Computed values

With r2SCAN meta-GGA, we obtain for Ta3NbO10 (space group Amm2) (at 3 GPa) a calculated minimum direct band gap of 3.524 eV. With revPBE+SOC, we obtain for a sheet of WMoS4 (+1.5% uniaxial strain in its plane, at right angles to a shortest lattice vector, other dimensions held) a calculated minimum direct band gap of 1.448 eV. Calculations on CuCl (space group F-43m) (on the lattice of CuBr) with PBE+U yield a calculated minimum direct band gap of 1.967 eV. Experimentally, unstrained CuCl (F-43m) has a band gap of 3.3 eV. With r2SCAN0, we obtain for KNaI2 (space group R-3m) (+3% biaxial strain in the (0001) plane) a calculated minimum direct band gap of 5.707 eV. Calculations on cubic hafnium(IV) sulfide (space group Fd-3m) with PBE0@PBE yield a calculated minimum direct band gap of 2.236 eV. With WC, we obtain for orthorhombic HfO4Sn (space group Cmmm) (ε_biax = +2% in the (001) plane) a calculated minimum direct band gap of 1.891 eV. With HSE06@PBE, we obtain for orthorhombic disodium disilicate (space group Ccc2) (ε_biax = +0.5% in the (001) plane) a calculated minimum direct band gap of 6.358 eV. Calculations on tetragonal Br3Cl3Cs2Pb2 (space group P4mm) (at p = 0.5 GPa) with HSE06@PBE yield a calculated minimum direct band gap of 2.634 eV. In the lab, CsPbBr1.5Cl1.5 (alloy, Pnma) at ambient pressure shows a band gap of 2.72 eV. With HSE06@PBE, we obtain for cubic F6KNaZn2 (space group Fm-3m) (uniaxial [001] strain of -1.5%) a calculated minimum direct band gap of 5.850 eV. Calculations on monoclinic GeO4Sn2Zn (space group Cm) ((100) in-plane biaxial strain of +2.4%, no out-of-plane cell relaxation) with rSCAN yield a calculated minimum direct band gap of 2.043 eV. With B3LYP, we obtain for Al3P2As (space group P3m1) a calculated minimum direct band gap of 3.719 eV. With DFT-LDA, we obtain for layered perovskite distrontium titanate a calculated minimum direct band gap of 2.082 eV. Calculations on AgSrAs (space group P42/mmc) with HSE06 hybrid DFT yield a calculated minimum direct band gap of 1.345 eV. Calculations on trigonal As3Bi3Se2Te4 (space group P3m1) with HSE06 hybrid DFT (remark: doubtful: the step to a band edge, which was taken from another method's bands, may not hold here) yield a calculated minimum direct band gap of 0.303 eV. Calculations on orthorhombic AlB7P8 (space group Fmm2) with r2SCAN+D3(BJ) yield a calculated minimum direct band gap of 0.931 eV. With r2SCAN+D4, we obtain for tetragonal bismuth(III) oxychloride (+2% [001] uniaxial strain, lateral dimensions fixed) a calculated minimum direct band gap of 3.452 eV. Measurements on unstrained BiOCl (P4/nmm) find a smallest direct gap of 3.5 eV (298 K, optical absorption).